ZnCdSSe (P6₃mc), -1% (101̄0) biaxial strain
functional: DFT (PBEsol)
calculated band gap: 1.1 eV
experiment: Cd0.5Zn0.5S0.5Se0.5 (wurtzite, P63mc): band gap = 2.43 eV (film, 300 K, optical transmission)

TaY₂As₃O (Immm)
functional: DFT (PBEsol)
θ_D^el: 295.5 K

hexagonal Al₄SiC₄, pressure: 4.5 GPa
functional: B1WC
calculated minimum direct band gap: 2.777 eV
experiment: Al4SiC4 (hexagonal wurtzite-type Al4SiC4, P63mc) at ambient pressure: smallest direct gap = 3.2 eV (phase modulated spectroscopic ellipsometry)

In₂Pd₅Mg (I4/mmm)
functional: GAM
calculated band gap: 0.0 eV

Mn₇Pd₃ (C2/m), same cell size and shape as Pd₃Ni₇
functional: HSE03
N(E) within ~0.2 eV of E_F: 0.414 states/eV per atom
spin polarisation near the Fermi level: -48.84 %
largest atomic spin magnetic moment: 3.929 Bohr magnetons

RuMnCsO₆ (P3̄1m)
functional: PET-OMat-S (machine-learned potential)
volume: 17 Å³/atom

V2CoGa (Ama2)
functional: TASK
N(E) within ~0.2 eV of E_F: 0.845 states/eV per atom

ZrTa2Ti3Sn3 (Amm2), on the lattice of Hf2ZrTi3Sn3
functional: BEEF-vdW
N(E) within ~0.2 eV of E_F: 0.891 states/eV per atom